Simulation summary

CSi (I4̄m2), indium dopant on a silicon site, -1.2% biaxial strain in the (001) plane, 1/16 doping / DFT-LDA / computed largest energy gap near the Fermi level: 1.102 eV / computed E_LUMO − E_HOMO: 0.000 eV [experimental value: undoped CSi (4-layer polytype, P63mc): band gap = 3.27 eV (optical)]
B₃N₂P (Cm), neutral vacancy on the phosphorus sublattice (site 2 of 2), 36-atom host supercell / PBE0@PBE / computed largest energy gap near the Fermi level: 1.504 eV / computed E_LUMO − E_HOMO: 1.504 eV / net spin magnetic moment per cell: 1 μB / largest on-site spin moment: 0.070 μB
Hf9Si9C16P2 (R3m), far pair / r2SCAN meta-GGA / computed largest energy gap near the Fermi level: 1.220 eV / computed E_LUMO − E_HOMO: 0.000 eV
GaInO₃ (R3̄) / HSE06@PBE / computed largest energy gap near the Fermi level: 3.021 eV / computed E_LUMO − E_HOMO: 3.021 eV [experimental value: GaInO3 (β-Ga2O3 type, C2/m): band gap = 3.3 eV (approximate)]
BiGeSbTe₄ (R3m), neutral vacancy on the antimony sublattice, 28-atom host supercell / rev-vdW-DF2 / computed largest energy gap near the Fermi level: 0.621 eV / computed E_LUMO − E_HOMO: 0.000 eV [experimental value: undoped BiGeSbTe4 (trigonal, R-3m): band gap = 0.2 eV]
thortveitite-type O₇Sc₂Si₂ / GGA-PBE / computed largest energy gap near the Fermi level: 4.403 eV / computed E_LUMO − E_HOMO: 4.403 eV
AlGaMgO₄ (R3m) / HSE06+D3(BJ) / computed largest energy gap near the Fermi level: 4.435 eV / computed E_LUMO − E_HOMO: 4.435 eV
ordered Mg₀.₇₅Zn₀.₂₅O (Pmmm), indium dopant on a magnesium site (site 1 of 2), 16.7% In doping / GGA-PBEsol / computed largest energy gap near the Fermi level: 1.407 eV / computed E_LUMO − E_HOMO: 0.000 eV
defect chalcopyrite HgGa2Se4 (I-4) / DFT-LDA / computed largest energy gap near the Fermi level: 0.710 eV / computed E_LUMO − E_HOMO: 0.710 eV [experimental value: band gap = 1.95 eV (defect chalcopyrite, 298 K)]
GaAlAs2 (Cm), Ge substituting for As (site 4 of 4), under -0.8% of biaxial strain in the (100) plane ({0001} on the underlying hexagonal axes), 1 in 16 / GGA-PBE / computed largest energy gap near the Fermi level: 0.670 eV / computed E_LUMO − E_HOMO: 0.000 eV
Br₃CsPb (I4/mcm) / r2SCAN0 / computed largest energy gap near the Fermi level: 3.575 eV / computed E_LUMO − E_HOMO: 3.575 eV
Cl₂Sr (Pnnm) / HSE06@PBE / computed largest energy gap near the Fermi level: 6.722 eV / computed E_LUMO − E_HOMO: 6.722 eV [experimental value: Cl2Sr (Fm-3m): band gap = 7.5 eV]
ordered InSe₀.₇₅S₀.₂₅ (P3m1) / HSE06@PBE / computed largest energy gap near the Fermi level: 1.077 eV / computed E_LUMO − E_HOMO: 1.077 eV
CdHgMgTe₃ (P3m1), antimony dopant on a tellurium site (next to 4 Mg), 1-in-24 replacement / GGA-PBE (remark: doubtful: the moment doesn't fit the electron count, so bands are partly filled on this k-mesh) / computed largest energy gap near the Fermi level: 0.322 eV / computed E_LUMO − E_HOMO: 0.000 eV
LiS₂Sc (R3̄m) / GGA-PBE / computed largest energy gap near the Fermi level: 1.516 eV / computed E_LUMO − E_HOMO: 1.516 eV
AlS, sheet / HSE06 hybrid DFT / computed largest energy gap near the Fermi level: 2.946 eV / computed E_LUMO − E_HOMO: 2.946 eV